Measurements on AgAlTe2 (I-42d) find a volume of 29.31 Å³/atom (diffraction). According to DFT (LDA), chalcopyrite silver aluminium telluride has a volume of 29.0 Å³/atom.
When Y2O3 (Ia-3) is measured, the volume is 14.81 Å³/atom (diffraction). At the DFT (r2SCAN) level, Y2O3 (P-421c) shows a volume of 17.8 Å³/atom.